DFT results

- cubic Hf₂CoCu (Fm3̄m): HSE06 hybrid DFT calculated band gap 0.00 eV
- cubic NiAu₂Zn (Fm3̄m): HISS calculated band gap 0.00 eV
- triclinic CdGaAlSSe₃ (P1), +2% biaxial strain parallel to (001): r²SCAN+D3(BJ) calculated band gap 2.38 eV
- TaRhGe (F-43m): PBEsol0 calculated band gap 2.48 eV
- Sr3Zn (P4/mmm): r2SCAN meta-GGA calculated band gap 0.00 eV
- rutile-type ZrO₂, (001) in-plane biaxial strain of +3%, no out-of-plane cell relaxation: TASK calculated band gap 4.61 eV; vs expt.: unstrained ZrO2 (phase not stated): band gap 5.8 eV
- tetragonal Cs₂PoI₆ (I4/m), +1.5% biaxial strain parallel to (001): HSEsol calculated band gap 2.22 eV
- rhombohedral BaMg₂As₂O₈ (R3̄), at p = 6 GPa: DD-r²SCANH calculated band gap 7.63 eV
- Li3Sb (Fm-3m), +2.4% shear strain between [110] and [001]: optPBE-vdW calculated band gap 0.76 eV; vs expt.: unstrained Li3Sb (β, Fm-3m): band gap 1.25 eV
- trigonal BaSrSeSO₈ (P3m1), +1% biaxial strain parallel to (101̄0): vdW-DF-cx calculated band gap 4.06 eV
- rhombohedral LaFe₂Al (R3̄m): r2SCAN meta-GGA calculated band gap 0.00 eV
- C15 CaAl₂ (Fd3̄m): AM05 calculated band gap 0.00 eV
- tetragonal Na₂KPS₄ (I4̄2m): HSE06 hybrid DFT calculated band gap 3.76 eV
- trigonal Ca₂SCl₂ (P3̄m1): PBE0 calculated band gap 5.59 eV
- In2GaAlAs3P (Cm), +1% biaxial strain in the (001) plane: r2SCAN meta-GGA calculated band gap 0.90 eV
- YGe2NbO8 (I-4m2): HSE06 hybrid DFT calculated band gap 4.53 eV
- monoclinic BaAgI₂Br (C2): DD-RSH-CAM calculated band gap 4.99 eV
- monoclinic Na₂LaBiSe₄ (P2/m): DFT-LDA calculated band gap 1.44 eV
- tetragonal BaTiSe₃ (P4mm): r2SCAN meta-GGA calculated band gap 0.00 eV; vs expt.: BaTiSe3 (P31c): band gap 0.2 eV (lowest absorption edge in polarised infrared transmission)
- hexagonal VS (P6̄m2): HSE06 hybrid DFT calculated band gap 0.00 eV
- cubic LiVF₆ (Fm3̄m): WC calculated band gap 3.23 eV
- cubic MgHf₂Ir (Fm3̄m): HSE06 hybrid DFT calculated band gap 0.00 eV
- tetragonal CuBO₂ (I4̄2d): HISS calculated band gap 3.99 eV
- trigonal In₃NPSb (P3m1): r2SCAN meta-GGA calculated band gap 0.00 eV
- tetragonal MnNbPt₂ (P4/mmm): MS-B86bl calculated band gap 0.00 eV
- tetragonal PdCu₄ (I4/m), under uniaxial strain of +2.25% in the [001] direction: HSE06 hybrid DFT calculated band gap 0.00 eV
- orthorhombic ordered Zr₀.₅Ti₀.₅Zn₂ (Pmmm): HSE06 hybrid DFT calculated band gap 0.00 eV
- tetragonal Sc₃HgGa₂ (P4/mmm): GAM calculated band gap 0.00 eV
- tetragonal La₄SnPb₃O₄ (I4mm): DFT (PBEsol) calculated band gap 0.00 eV
- triclinic Sb₄O₇ (P1̄), at the lattice parameters of Bi₄O₇: r2SCAN meta-GGA calculated band gap 2.67 eV
- As2SSe2 (R-3m), -1.5% biaxial strain in the (0001) plane: vdW-DF-cx calculated band gap 0.39 eV; vs expt.: unstrained As2SSe2 (amorphous): optical gap 1.62 eV (298 K, photon energy where absorption coefficient is about 8 cm-1, optical transmission)
- tetragonal ZnGa₂SiAs₄ (I4̄2m), -2% biaxial strain parallel to (100): HSE06 hybrid DFT calculated band gap 1.65 eV